Relaxed structures from a DFT study of interstitial As in BN (P63/mmc)

They can include metastable forms and reference structures, such as a clean host or a free molecule. Learned potentials proposed many of the starting structures, and made any amorphous part.

A periodic cell (AsB48N48, charge -3), relaxed in r2SCAN+rVV10 with forces of up to 0.13 eV/Å left:
97
Lattice="3.7508 -6.4965 6.5286 -7.5016 0 6.5286 -5.001 -8.662 0" pbc="T T T"
N -3.709 -7.96 1.198
B -3.755 -5.053 1.398
B -1.251 -0.708 1.372
B -4.992 -7.222 1.527
N -2.498 -5.78 1.478
N -3.738 -3.608 1.53
N -2.493 -1.446 1.51
N 0.007 -1.435 1.466
B -1.247 -5.062 1.585
N -1.243 -3.608 1.595
B -2.492 -2.887 1.557
B 0.008 -2.874 1.598
As -5.009 -7.24 3.598
N 1.245 -5.065 4.808
B -3.759 -12.284 4.889
N -2.511 -11.561 4.868
N -1.263 -9.392 4.948
N -0.005 -7.227 4.897
B -0.005 -5.784 4.898
B -4.996 -1.462 4.922
N -5.003 -11.572 5.007
B -2.529 -10.112 5.016
N -8.754 -9.394 4.998
B -8.743 -7.938 5.021
B -1.272 -7.938 5.029
N -1.243 -5.063 5.013
B -6.261 -3.64 5.037
B -1.253 -3.623 5.026
N -5.006 -2.902 5.007
B -7.488 -10.112 5.105
B -7.52 -5.779 5.13
B -3.751 -3.64 5.105
N -2.501 -2.902 5.067
B -5.005 -10.127 5.168
N -6.256 -9.421 5.25
N -3.753 -9.424 5.226
B -6.185 -7.909 5.162
B -3.828 -7.91 5.159
N -7.535 -7.214 5.212
N -2.479 -7.219 5.233
B -5.008 -5.872 5.155
B -2.497 -5.784 5.17
N -3.733 -5.053 5.242
N -6.284 -5.048 5.216
N -5.007 -7.227 6.017
B -4.996 -7.218 7.63
N -2.524 -14.452 7.705
N -1.24 -12.237 7.736
B -3.738 -13.728 7.92
B -11.232 -9.372 7.941
N -3.733 -12.276 8.021
B -2.472 -11.545 7.957
B -9.997 -7.238 7.954
N -9.995 -10.106 8.126
N -2.483 -10.109 8.132
B -3.733 -9.368 8.142
B -1.239 -9.385 8.131
N -8.749 -7.944 8.143
N -6.255 -7.948 8.122
N -3.729 -7.947 8.107
B -7.484 -7.231 8.143
B 0.007 -7.22 8.103
N -4.997 -5.756 8.11
N 0.003 -5.776 8.065
N -6.238 -12.27 8.211
B -4.978 -11.548 8.154
N -4.988 -10.108 8.185
B -8.745 -9.383 8.183
B -6.243 -9.367 8.191
N -1.234 -7.943 8.197
B -2.505 -7.23 8.159
N -7.499 -5.774 8.156
N -2.493 -5.774 8.188
B -6.233 -5.055 8.161
B -3.762 -5.058 8.186
B -1.247 -5.055 8.165
N -6.25 -3.598 8.21
B -4.995 -2.883 8.208
B -7.494 -11.547 8.259
N -7.496 -10.107 8.27
N -3.744 -3.603 8.267
B -7.503 -14.449 11.336
N -8.756 -13.727 11.283
B -8.765 -12.283 11.345
N -7.514 -11.556 11.341
B -3.754 -7.956 11.33
B -6.26 -7.946 11.343
N -5.005 -7.232 11.298
N -2.501 -7.235 11.336
B -5.005 -5.788 11.3
N -6.256 -13.723 11.388
B -6.262 -12.28 11.397
B -7.522 -10.11 11.385
B -5.012 -10.114 11.415
N -6.264 -9.39 11.366
N -3.761 -9.395 11.427
N -5.023 -11.551 11.482

A periodic cell (AsB48N48, charge +1, net moment 2 μB), relaxed in r2SCAN+rVV10:
97
Lattice="3.7508 -6.4965 6.5286 -7.5016 0 6.5286 -5.001 -8.662 0" pbc="T T T"
N -1.263 -3.62 1.738
B -0.013 -2.898 1.743
B -1.263 -5.062 1.752
N -3.763 -3.623 1.794
B -2.511 -2.899 1.761
N -2.508 -1.452 1.779
N -2.514 -5.783 1.916
N -0.013 -1.455 1.91
B -3.761 -9.41 1.961
B -2.497 -7.221 1.97
B -3.762 -5.053 1.973
B -1.27 -0.74 1.962
N -6.282 -7.955 2.151
N -3.766 -7.949 2.154
N -5.02 -5.768 2.163
B -5.037 -7.215 2.292
N -2.496 -11.544 4.718
N 1.251 -5.05 4.675
B -4.987 -1.451 4.731
B -3.751 -12.267 4.774
N -8.748 -9.38 4.832
B -8.737 -7.939 4.78
B 0.001 -5.773 4.834
N -4.991 -11.552 4.933
B -2.496 -10.102 4.887
N -1.245 -9.383 4.883
B -1.243 -7.938 4.939
N 0.007 -7.215 4.851
B -7.502 -5.769 4.943
B -6.249 -3.604 4.895
N -4.997 -2.884 4.882
B -7.498 -10.104 4.961
B -4.996 -10.108 5.007
N -6.248 -9.384 5.035
N -3.743 -9.386 5.014
B -6.254 -7.939 5.047
N -7.504 -7.214 4.966
N -2.493 -7.217 5.026
B -2.495 -5.771 5.018
N -1.242 -5.051 4.952
N -6.254 -5.044 5.008
N -3.747 -5.049 5.039
B -3.747 -3.606 4.974
B -1.245 -3.608 4.96
N -2.496 -2.885 4.976
B -3.744 -7.94 5.061
N -4.999 -7.216 5.077
B -5.001 -5.767 5.055
As -0.923 -13.95 6.472
N -2.506 -5.784 8.038
B -3.762 -5.059 8.028
N -6.257 -12.279 8.088
B -7.511 -11.555 8.076
N -7.518 -10.111 8.12
N -5.01 -10.118 8.135
B -6.263 -9.393 8.113
B -3.76 -9.396 8.146
N -3.76 -7.952 8.072
N -1.255 -7.955 8.128
N -6.269 -7.949 8.106
B -5.015 -7.229 8.067
B -2.506 -7.232 8.067
N -5.015 -5.782 8.056
B -6.268 -5.059 8.109
B -1.252 -5.061 8.089
N -3.765 -3.612 8.062
B -5.017 -2.891 8.148
B -5.006 -11.56 8.175
B -8.765 -9.391 8.228
B -1.26 -9.395 8.236
B -7.517 -7.226 8.182
B -0.007 -7.23 8.207
N -7.52 -5.783 8.173
N -0.001 -5.785 8.199
N -6.267 -3.613 8.156
N -3.757 -12.284 8.343
N -10.022 -10.108 8.275
N -2.51 -10.12 8.258
N -8.772 -7.946 8.297
B -3.771 -13.725 8.414
B -2.517 -11.55 8.442
B -7.444 -14.459 10.911
N -8.743 -13.712 10.899
N -2.482 -7.237 11.013
B -5.034 -5.788 11.016
N -6.22 -13.708 11.056
B -8.75 -12.227 11.055
N -7.492 -11.539 11.146
B -3.744 -7.952 11.123
N -4.999 -7.223 11.095
B -6.235 -12.261 11.174
B -7.497 -10.097 11.306
B -4.999 -10.1 11.336
N -6.248 -9.378 11.321
N -3.747 -9.377 11.315
B -6.251 -7.938 11.275
N -5 -11.545 11.357

A periodic cell (AsB48N48, charge +1, net moment 2 μB), relaxed in r2SCAN+rVV10 with forces of up to 0.11 eV/Å left:
97
Lattice="3.7508 -6.4965 6.5286 -7.5016 0 6.5286 -5.001 -8.662 0" pbc="T T T"
B -4.994 -7.215 0.986
N -3.735 -7.943 1.139
B -3.735 -5.044 1.343
B -1.245 -0.73 1.326
N -2.495 -5.776 1.426
N 0.008 -1.44 1.405
N -3.741 -3.613 1.511
B -2.488 -2.888 1.541
N -2.487 -1.441 1.497
B -1.246 -5.052 1.59
N -1.241 -3.609 1.584
B 0.008 -2.883 1.571
As -4.971 -7.227 3.389
N -2.51 -11.556 4.838
N 1.236 -5.06 4.808
B -3.762 -12.279 4.865
N -1.258 -9.394 4.946
N -0.007 -7.229 4.908
B -0.01 -5.786 4.903
B -5.008 -1.457 4.9
N -5.012 -11.558 4.976
B -2.502 -10.123 4.989
N -8.758 -9.395 4.967
B -8.763 -7.952 4.981
B -1.246 -7.954 5.031
N -1.261 -5.065 5.007
B -6.262 -3.614 5.027
B -1.262 -3.62 5.002
N -5.009 -2.901 4.994
N -2.511 -2.898 5.033
B -7.517 -10.121 5.067
B -5.007 -10.13 5.15
B -7.52 -5.779 5.121
B -3.759 -3.614 5.087
N -6.263 -9.408 5.23
N -3.75 -9.41 5.212
N -7.52 -7.228 5.191
N -2.489 -7.232 5.246
B -2.496 -5.782 5.186
N -6.267 -5.054 5.22
N -3.75 -5.055 5.26
B -6.304 -7.978 5.351
B -3.711 -7.981 5.368
B -5.01 -5.737 5.372
N -5.008 -7.233 5.472
N -2.501 -14.439 7.654
N -1.242 -12.26 7.668
B -3.752 -13.713 7.882
B -2.497 -11.542 7.906
B -11.24 -9.392 7.881
B -9.985 -7.217 7.901
N -3.74 -12.272 7.972
N -10.001 -10.101 8.087
N -2.487 -10.115 8.118
B -1.238 -9.387 8.121
N -8.755 -7.937 8.12
B 0.013 -7.218 8.098
N 0.015 -5.773 8.072
N -6.24 -12.271 8.206
B -4.99 -11.552 8.155
B -7.495 -11.549 8.243
N -7.5 -10.104 8.245
N -4.991 -10.111 8.248
B -8.749 -9.382 8.154
B -3.738 -9.392 8.239
N -1.233 -7.944 8.2
B -7.503 -7.217 8.238
N -7.502 -5.773 8.232
B -1.236 -5.052 8.19
N -6.248 -3.606 8.204
B -4.997 -2.884 8.193
B -6.246 -9.387 8.28
N -6.25 -7.941 8.302
N -3.739 -7.946 8.298
B -4.994 -7.221 8.326
B -2.485 -7.221 8.267
N -4.995 -5.775 8.306
N -2.487 -5.776 8.268
B -6.248 -5.05 8.267
B -3.74 -5.051 8.288
N -3.746 -3.606 8.256
B -7.503 -14.449 11.301
N -8.759 -13.724 11.283
B -8.758 -12.277 11.302
N -7.504 -11.559 11.319
B -3.756 -7.953 11.343
N -5.008 -7.229 11.314
N -2.503 -7.231 11.331
B -5.014 -5.785 11.296
N -6.251 -13.727 11.357
B -6.255 -12.283 11.366
B -7.507 -10.116 11.378
B -5.006 -10.117 11.412
N -6.256 -9.396 11.373
N -3.755 -9.396 11.422
B -6.258 -7.952 11.367
N -5.004 -11.562 11.458

A periodic cell (AsB48N48, net moment 1 μB), relaxed in r2SCAN+rVV10 with forces of up to 0.20 eV/Å left:
97
Lattice="3.7508 -6.4965 6.5286 -7.5016 0 6.5286 -5.001 -8.662 0" pbc="T T T"
N -3.756 -7.943 1.136
B -5.056 -7.208 1.159
B -3.76 -5.048 1.347
N -0.01 -1.447 1.342
B -1.274 -0.722 1.288
N -2.501 -5.774 1.364
B -1.256 -5.058 1.526
N -3.752 -3.617 1.536
N -1.252 -3.614 1.531
B -2.503 -2.892 1.53
B -0.006 -2.888 1.512
N -2.505 -1.449 1.492
As -4.377 -7.559 3.293
N 1.235 -5.024 4.821
B -3.762 -12.244 4.907
N -2.511 -11.52 4.897
N -8.755 -9.361 4.918
B -8.755 -7.917 4.903
B -6.257 -3.588 4.939
N -5.005 -2.869 4.941
B -5.004 -1.423 4.866
N -5.01 -11.524 5.02
B -7.507 -10.083 5.034
N -7.506 -7.196 5.033
N -0.003 -7.193 4.984
B -7.507 -5.753 4.978
B -0.007 -5.749 4.955
B -3.756 -3.591 5.05
B -1.258 -3.587 5.029
N -2.509 -2.866 5.029
B -2.507 -10.091 5.113
N -1.259 -9.356 5.056
N -6.255 -5.031 5.061
N -1.256 -5.03 5.066
B -5.002 -10.093 5.208
N -6.261 -9.369 5.195
B -6.273 -7.925 5.218
B -1.245 -7.91 5.182
N -3.751 -5.032 5.222
B -2.487 -5.757 5.271
B -5.01 -5.733 5.258
N -3.745 -9.398 5.383
B -3.707 -7.933 5.387
N -5.009 -7.197 5.429
N -2.455 -7.185 5.482
N -2.556 -14.453 7.6
N -1.265 -12.239 7.697
B -11.255 -9.406 7.836
B -3.767 -13.728 7.9
B -9.993 -7.217 7.87
N -3.752 -12.282 8.026
B -2.505 -11.547 7.968
N -10.011 -10.11 8.032
B -8.758 -9.388 8.114
N -8.759 -7.945 8.059
B -0.003 -7.227 8.131
N -0.007 -5.783 8.101
N -6.259 -3.61 8.149
N -6.254 -12.278 8.229
B -7.506 -11.555 8.242
B -4.998 -11.562 8.189
N -7.512 -10.11 8.23
N -2.5 -10.118 8.187
B -1.25 -9.394 8.177
B -7.509 -7.225 8.187
N -7.51 -5.78 8.171
B -6.259 -5.056 8.223
B -1.252 -5.061 8.223
N -3.758 -3.613 8.244
B -5.007 -2.892 8.151
N -5.005 -10.118 8.275
B -6.257 -9.393 8.274
B -3.751 -9.397 8.274
N -3.753 -7.952 8.335
N -1.246 -7.952 8.264
N -6.26 -7.947 8.287
B -5.005 -7.227 8.321
B -2.499 -7.229 8.301
N -5.008 -5.78 8.296
N -2.502 -5.782 8.308
B -3.754 -5.059 8.293
B -7.508 -14.412 11.294
N -8.761 -13.687 11.279
N -6.253 -13.691 11.329
B -8.762 -12.242 11.339
B -6.257 -12.245 11.341
N -7.509 -11.52 11.338
B -3.759 -7.918 11.322
N -5.01 -7.195 11.306
N -2.504 -7.197 11.321
B -5.014 -5.748 11.312
N -5.002 -11.528 11.388
B -7.515 -10.076 11.424
B -5.008 -10.083 11.375
N -6.259 -9.36 11.386
N -3.755 -9.363 11.374
B -6.26 -7.915 11.392

A periodic cell (AsB48N48, charge +2, net moment 1 μB), relaxed in r2SCAN+rVV10 with forces of up to 0.12 eV/Å left:
97
Lattice="3.7508 -6.4965 6.5286 -7.5016 0 6.5286 -5.001 -8.662 0" pbc="T T T"
B -5.053 -7.253 1.064
N -3.754 -7.928 1.31
N -2.474 -5.767 1.292
B -3.71 -5.023 1.303
B -1.262 -0.738 1.394
B -1.224 -5.044 1.499
N -3.746 -3.615 1.484
N -1.245 -3.609 1.544
B -2.49 -2.887 1.523
N -2.501 -1.448 1.523
N -0.001 -1.44 1.482
B 0.004 -2.89 1.586
As -4.357 -6.839 3.174
N 1.23 -5.067 4.846
B -3.769 -12.287 4.89
N -2.516 -11.562 4.89
N -8.762 -9.401 4.926
B -8.762 -7.96 4.921
N -0.019 -7.234 4.924
B -0.016 -5.791 4.928
B -5.013 -1.459 4.906
N -5.017 -11.562 4.958
B -7.517 -10.121 4.992
B -2.509 -10.125 4.991
N -1.265 -9.398 4.958
B -1.253 -7.962 5.034
N -7.51 -7.235 5.047
B -7.519 -5.791 5.022
N -1.269 -5.07 5.032
B -6.267 -3.616 4.998
B -1.266 -3.623 4.994
N -5.013 -2.905 4.989
N -2.515 -2.903 5.003
B -5.02 -10.128 5.072
N -6.263 -9.397 5.091
N -3.763 -9.403 5.149
N -6.264 -5.065 5.13
B -3.764 -3.61 5.076
B -6.288 -7.968 5.205
N -2.511 -7.237 5.236
B -2.497 -5.78 5.217
N -3.766 -5.064 5.258
B -3.745 -7.987 5.375
N -5.015 -7.235 5.415
B -5.032 -5.76 5.373
N -2.529 -14.454 7.729
N -1.24 -12.29 7.843
B -9.947 -7.208 7.847
B -3.771 -13.724 7.956
N -3.75 -12.281 8.05
B -2.53 -11.541 8.011
B -11.251 -9.418 7.986
N -10.006 -10.102 8.122
B -8.747 -9.389 8.139
B -1.247 -9.388 8.129
N -8.746 -7.94 8.056
B -0.001 -7.224 8.124
N -0.001 -5.781 8.117
N -6.25 -12.276 8.227
B -7.501 -11.552 8.248
B -5.006 -11.554 8.186
N -7.505 -10.106 8.229
N -4.998 -10.114 8.249
N -2.495 -10.122 8.154
B -3.751 -9.392 8.25
N -1.246 -7.952 8.207
B -7.49 -7.216 8.174
N -7.497 -5.774 8.166
B -6.247 -5.051 8.248
B -1.251 -5.058 8.221
N -6.252 -3.606 8.21
B -5 -2.891 8.21
B -6.251 -9.389 8.259
N -3.748 -7.95 8.295
N -6.252 -7.944 8.27
B -5 -7.223 8.31
B -2.496 -7.226 8.279
N -5 -5.777 8.302
N -2.498 -5.782 8.287
B -3.748 -5.055 8.3
N -3.752 -3.61 8.267
B -5.022 -5.792 11.348
B -7.509 -14.454 11.35
N -8.764 -13.73 11.371
N -6.258 -13.731 11.382
B -8.766 -12.283 11.357
B -6.259 -12.286 11.371
N -7.513 -11.565 11.369
N -5.006 -11.568 11.413
B -7.511 -10.12 11.396
B -5.013 -10.122 11.396
N -6.264 -9.399 11.379
N -3.762 -9.401 11.415
B -6.266 -7.956 11.384
B -3.765 -7.957 11.373
N -5.016 -7.234 11.351
N -2.511 -7.234 11.385

A periodic cell (AsB100N100, charge -3), relaxed in r2SCAN+rVV10:
201
Lattice="12.5026 0 0 6.2513 10.8276 0 0 0 13.0573" pbc="T T T"
N 1.291 0.708 1.167
N 11.225 0.707 1.155
N 12.51 2.93 1.169
B 2.502 1.433 1.363
B 10.015 1.434 1.353
N 2.504 2.889 1.438
N 10.014 2.89 1.431
B 11.276 3.616 1.361
B 13.744 3.615 1.364
N 6.258 9.393 1.43
B 7.518 10.123 1.362
B 17.501 10.123 1.352
N 3.765 0.724 1.512
N 8.753 0.724 1.499
B 12.507 1.446 1.507
N 11.259 5.064 1.51
N 13.761 5.063 1.511
N 8.763 9.385 1.512
N 16.256 9.383 1.498
B 15.011 10.11 1.549
N 6.259 0.725 1.641
B 5.005 1.445 1.607
B 7.512 1.446 1.599
N 5.007 2.891 1.619
N 7.512 2.891 1.617
B 3.745 3.605 1.573
B 6.259 3.611 1.65
B 8.773 3.606 1.57
N 3.757 5.055 1.618
N 8.761 5.056 1.621
B 5.007 5.779 1.645
B 10.014 5.778 1.608
B 12.51 5.778 1.559
B 15.007 5.777 1.603
N 5.009 7.224 1.614
N 7.508 7.226 1.62
N 10.009 7.223 1.646
N 12.51 7.224 1.641
N 15.011 7.223 1.637
B 8.759 7.949 1.607
B 13.76 7.945 1.647
B 16.261 7.948 1.597
B 6.258 7.96 1.57
N 11.26 9.388 1.644
N 13.76 9.388 1.636
B 10.008 10.111 1.561
N 6.259 5.057 1.656
B 7.511 5.78 1.652
B 11.26 7.944 1.656
B 12.51 10.109 1.652
As 12.498 1.433 3.58
B 6.243 0.719 4.942
N 6.243 3.603 4.903
B 6.243 5.045 4.905
N 4.994 5.766 4.921
N 7.491 5.767 4.903
B 9.99 7.209 4.942
B 12.494 7.2 4.948
N 11.243 7.933 4.923
N 13.745 7.932 4.94
B 11.235 9.382 4.936
B 13.754 9.382 4.948
N 12.494 10.099 4.923
N 4.994 1.439 4.965
N 7.491 1.439 4.965
B 4.992 2.881 4.962
B 7.494 2.881 4.953
N 3.754 3.608 5.025
N 8.732 3.608 5.006
B 3.743 5.044 4.977
B 8.743 5.044 4.953
N 9.99 5.768 4.965
N 12.495 5.764 5.016
N 14.999 5.768 4.994
B 4.994 7.211 4.976
B 7.491 7.211 4.963
B 14.999 7.21 4.965
N 6.243 7.92 5.025
N 8.742 7.93 4.966
N 16.247 7.93 4.994
N 9.991 10.1 5
N 14.998 10.101 5.016
B 3.725 0.729 5.067
B 8.761 0.729 5.072
B 11.24 5.024 5.071
B 13.749 5.023 5.085
B 8.722 9.385 5.069
B 16.266 9.385 5.088
B 1.17 0.757 5.159
B 11.317 0.757 5.162
N 2.515 1.449 5.234
N 9.971 1.45 5.234
B 12.495 2.796 5.157
B 2.499 2.884 5.175
B 9.987 2.884 5.165
N 11.221 3.615 5.231
N 13.766 3.614 5.237
B 6.243 9.37 5.178
N 7.494 10.073 5.236
N 17.495 10.074 5.243
N 12.495 1.439 6.007
B 12.507 1.447 7.612
N 1.27 0.719 8.094
N 11.245 0.719 8.103
N 12.509 2.908 8.093
N 3.762 0.724 8.241
N 6.258 0.726 8.216
N 8.752 0.724 8.244
B 2.49 1.436 8.157
B 5.003 1.445 8.213
B 7.511 1.445 8.21
B 10.023 1.436 8.158
N 2.507 2.892 8.183
N 5.008 2.892 8.198
N 7.508 2.89 8.191
N 10.009 2.892 8.173
B 3.747 3.609 8.193
B 6.258 3.612 8.178
B 8.769 3.608 8.175
B 11.277 3.607 8.154
B 13.74 3.606 8.163
N 3.758 5.059 8.21
N 6.259 5.058 8.172
N 8.76 5.058 8.188
N 11.259 5.064 8.241
B 5.007 5.782 8.19
B 7.511 5.782 8.177
B 10.014 5.778 8.211
B 12.51 5.778 8.236
B 15.005 5.778 8.229
N 5.008 7.224 8.209
N 7.511 7.224 8.197
N 10.011 7.224 8.22
N 12.51 7.226 8.234
N 15.009 7.225 8.24
B 8.761 7.95 8.213
B 11.261 7.947 8.219
B 13.759 7.946 8.23
B 6.258 7.957 8.188
B 16.26 7.95 8.228
N 6.259 9.389 8.181
N 8.765 9.385 8.241
N 11.262 9.389 8.224
N 13.758 9.388 8.232
B 7.512 10.13 8.155
B 10.007 10.112 8.227
B 12.51 10.11 8.217
B 15.012 10.112 8.237
B 17.508 10.13 8.167
N 13.76 5.064 8.253
N 16.255 9.386 8.254
B 1.236 0.721 11.304
B 11.248 0.721 11.301
N 2.493 1.441 11.315
N 9.99 1.441 11.311
N 12.493 1.439 11.276
B 2.487 2.882 11.329
B 9.995 2.882 11.324
B 12.492 2.877 11.306
N 11.24 3.607 11.316
N 13.744 3.606 11.318
B 6.241 9.383 11.325
N 7.492 10.099 11.314
N 17.493 10.099 11.312
B 3.736 0.721 11.368
B 6.241 0.72 11.42
B 8.747 0.72 11.362
N 4.991 1.441 11.404
N 7.492 1.44 11.4
B 4.989 2.884 11.402
B 7.493 2.884 11.398
N 3.741 3.606 11.382
N 6.241 3.605 11.418
N 8.74 3.606 11.376
B 3.739 5.048 11.402
B 6.24 5.049 11.417
B 8.741 5.048 11.4
B 11.242 5.044 11.371
B 13.741 5.043 11.376
N 4.99 5.77 11.419
N 7.49 5.77 11.417
N 9.991 5.77 11.406
N 12.491 5.77 11.401
N 14.992 5.77 11.409
B 4.991 7.215 11.397
B 7.49 7.215 11.399
B 9.99 7.214 11.423
B 12.491 7.211 11.434
B 14.993 7.213 11.42
N 6.24 7.935 11.375
N 8.741 7.936 11.404
N 11.241 7.936 11.442
N 13.742 7.936 11.441
N 16.242 7.936 11.403
B 8.738 9.383 11.369
B 11.24 9.381 11.432
B 13.745 9.38 11.429
B 16.247 9.383 11.367
N 9.992 10.102 11.396
N 12.493 10.102 11.439
N 14.993 10.102 11.392

A periodic cell (AsB100N100, charge +1, net moment 2 μB), relaxed in r2SCAN+rVV10:
201
Lattice="12.5026 0 0 6.2513 10.8276 0 0 0 13.0573" pbc="T T T"
N 1.245 0.711 1.508
N 3.748 0.71 1.511
B 2.496 1.429 1.489
B 4.999 1.432 1.53
B 12.496 1.433 1.523
N 2.496 2.878 1.483
N 4.998 2.877 1.523
N 12.497 2.877 1.508
B 3.75 3.602 1.495
B 13.744 3.602 1.49
N 3.747 5.045 1.522
N 13.748 5.045 1.508
B 14.998 5.768 1.528
N 6.248 0.712 1.575
N 8.748 0.712 1.613
N 11.248 0.712 1.572
B 7.498 1.433 1.595
B 9.998 1.434 1.593
N 7.498 2.877 1.59
N 9.998 2.877 1.593
B 6.249 3.6 1.563
B 8.748 3.599 1.604
B 11.246 3.6 1.557
N 6.247 5.044 1.584
N 8.748 5.043 1.618
N 11.248 5.043 1.576
B 4.998 5.767 1.563
B 7.498 5.765 1.61
B 9.997 5.765 1.609
B 12.497 5.766 1.554
N 4.997 7.209 1.593
N 7.498 7.209 1.615
N 9.998 7.208 1.613
N 12.499 7.208 1.586
N 14.999 7.21 1.57
B 6.247 7.931 1.601
B 8.748 7.93 1.605
B 11.248 7.93 1.599
B 13.748 7.932 1.59
B 16.249 7.932 1.59
N 6.247 9.374 1.589
N 8.748 9.374 1.575
N 11.249 9.374 1.585
N 13.749 9.374 1.609
N 16.249 9.374 1.609
B 7.497 10.094 1.555
B 9.999 10.093 1.554
B 12.499 10.095 1.59
B 14.999 10.096 1.612
B 17.499 10.095 1.59
B 2.482 2.882 4.233
N 2.5 1.434 4.36
N 3.751 3.615 4.373
N 13.739 3.622 4.362
B 5.021 2.888 4.55
B 3.756 5.079 4.545
B 1.248 0.72 4.58
B 3.757 0.719 4.557
N 5.005 1.45 4.618
B 12.495 2.895 4.583
B 13.748 5.069 4.555
N 15.004 5.784 4.611
N 12.509 1.453 4.66
N 6.249 3.615 4.733
N 4.999 5.779 4.726
N 12.51 5.78 4.748
N 10.005 10.118 4.746
B 6.256 0.729 4.791
B 11.258 0.732 4.81
B 7.505 2.894 4.834
N 11.26 3.616 4.763
B 6.254 5.061 4.777
B 11.256 5.061 4.796
B 5.003 7.227 4.824
B 12.508 7.226 4.836
B 15.006 7.229 4.782
N 16.256 7.946 4.847
B 6.255 9.393 4.841
B 8.756 9.391 4.79
B 11.257 9.393 4.839
N 7.506 10.117 4.755
B 8.757 0.731 4.894
N 7.502 1.453 4.86
N 10.009 1.453 4.87
B 10.008 2.895 4.851
N 8.755 3.617 4.884
B 8.756 5.061 4.888
N 7.501 5.78 4.876
N 10.008 5.782 4.887
B 7.504 7.227 4.88
B 10.007 7.227 4.887
N 6.253 7.948 4.877
N 11.258 7.949 4.882
N 13.758 7.947 4.854
N 8.755 7.95 4.879
B 13.758 9.393 4.89
B 16.258 9.393 4.886
N 12.505 10.117 4.86
N 15.007 10.115 4.906
N 17.509 10.116 4.864
As 2.871 3.107 6.59
N 8.748 0.713 8.149
N 9.999 7.207 8.14
N 11.253 0.714 8.202
B 7.499 1.434 8.221
B 9.998 1.434 8.17
N 7.498 2.878 8.237
N 10 2.878 8.174
B 8.748 3.6 8.178
N 8.748 5.043 8.157
N 11.251 5.042 8.215
B 7.498 5.764 8.199
B 9.998 5.764 8.156
N 7.498 7.207 8.164
N 12.499 7.207 8.196
B 6.25 7.93 8.188
B 8.748 7.928 8.158
B 11.247 7.929 8.162
B 13.748 7.93 8.209
B 16.251 7.932 8.235
N 6.25 9.375 8.182
N 8.75 9.375 8.219
N 11.248 9.374 8.194
N 13.748 9.373 8.156
N 16.251 9.373 8.16
B 12.498 10.095 8.202
B 14.999 10.095 8.152
B 17.501 10.095 8.178
N 6.246 0.714 8.274
B 12.494 1.431 8.337
B 11.243 3.601 8.254
N 6.247 5.043 8.319
B 12.494 5.77 8.288
N 4.998 7.209 8.256
N 15 7.206 8.288
B 7.498 10.089 8.259
B 10.001 10.088 8.285
N 1.247 0.708 8.395
N 12.495 2.879 8.395
B 6.263 3.602 8.388
B 5.007 5.776 8.398
N 3.753 0.704 8.467
B 5.011 1.427 8.463
N 13.745 5.052 8.474
B 15 5.78 8.475
B 2.496 1.391 8.556
N 5.021 2.875 8.598
B 13.712 3.619 8.56
N 3.757 5.064 8.608
N 2.499 2.878 8.685
B 3.795 3.626 8.711
B 8.756 0.729 11.436
B 11.255 0.728 11.445
N 10.007 1.451 11.433
B 10.006 2.894 11.447
N 8.756 3.617 11.448
B 8.756 5.061 11.449
N 10.006 5.782 11.436
B 7.507 7.226 11.449
B 10.007 7.225 11.436
N 8.757 7.947 11.436
N 11.257 7.947 11.439
B 6.256 9.391 11.448
B 13.758 9.391 11.442
B 16.258 9.391 11.439
N 15.008 10.113 11.429
N 17.509 10.112 11.436
B 1.253 0.727 11.486
B 3.757 0.726 11.506
B 6.258 0.727 11.48
N 5.007 1.45 11.514
N 2.505 1.45 11.508
N 7.506 1.451 11.458
N 12.507 1.45 11.47
B 2.503 2.894 11.537
B 5.01 2.893 11.528
B 7.508 2.895 11.476
B 12.504 2.893 11.486
N 3.756 3.616 11.537
N 6.257 3.617 11.51
N 11.256 3.616 11.462
N 13.756 3.617 11.509
B 3.756 5.064 11.531
B 6.258 5.062 11.5
B 11.255 5.061 11.458
B 13.755 5.064 11.505
N 5.006 5.783 11.512
N 7.506 5.783 11.459
N 12.505 5.783 11.473
N 15.007 5.783 11.515
B 5.007 7.227 11.476
B 12.507 7.227 11.455
B 15.008 7.228 11.481
N 6.256 7.948 11.452
N 13.758 7.947 11.454
N 16.259 7.947 11.462
B 8.757 9.39 11.458
B 11.258 9.39 11.456
N 7.507 10.113 11.459
N 10.008 10.112 11.474
N 12.508 10.112 11.451
